DFT results

When Ga$_{5}$IrZr [P4/mmm, No. 123] is calculated with r2SCAN, the V/N is 17 Å³/atom. We ran bond-order (force field) on wurtzite CdTe [P63mc] (+0.8% biaxial strain in the (10-10) plane) and found that its V/N is 34 Å³/atom. Experiment gives unstrained CdTe (F-43m) a volume of 34.01 Å³/atom (diffraction). When BiAg$_{3}$Ca$_{3}$P$_{2}$ [P$\bar{6}$, No. 174] is calculated with PBEsol, the V/N is 21 Å³/atom. We ran PBEsol on Co$_{3}$Fe$_{3}$Mn [Fmm2, No. 42] and found that its V/N is 11 Å³/atom. When CoMnTi$_{6}$ [Fmmm, No. 69] is calculated with PET-MAD-S 1.6 (machine-learned potential), the V/N is 15 Å³/atom. We ran SevenNet-0+D3(BJ) (machine-learned potential) on C$_{4}$H$_{10}$F$_{4}$GeS$_{2}$ [P2$_{1}$/c, No. 14] (under 1.5 GPa) and found that its V/N is 9 Å³/atom. Measurements on C4H10F4GeS2 (P21/c) at ambient pressure find a volume of 10.28 Å³/atom (120 K, diffraction). We ran r2SCAN on SrCaSiO4 [Cmcm] and found that its V/N is 11 Å³/atom. Experiment gives SrCaSiO4 (Pna21) a volume of 13.21 Å³/atom (diffraction). When As$_{4}$Te$_{3}$S$_{3}$ [Cm, No. 8] (ε$_{biax}$ = +1.2% in the (001) plane) is calculated with rev-vdW-DF2, the V/N is 25 Å³/atom. When RuTiSi [Pnma, No. 62] (ε$_{biax}$ = -1.5% in the (001) plane) is calculated with CHGNet 0.3.0 (machine-learned potential), the V/N is 14 Å³/atom. Experimentally, unstrained RuTiSi (Ima2) has a volume of 14.16 Å³/atom (diffraction). When Ge$_{5}$SnS$_{5}$Se [P3m1, No. 156] (under 4.5 GPa) is calculated with PET-MAD-S 1.6 (machine-learned potential), the V/N is 20 Å³/atom. We ran LDA on SrAlBi2 [P4/mmm] and found that its V/N is 28 Å³/atom. When Li2TlAsS4 [I-42m] is calculated with PET-OMat-S (machine-learned potential), the V/N is 23 Å³/atom.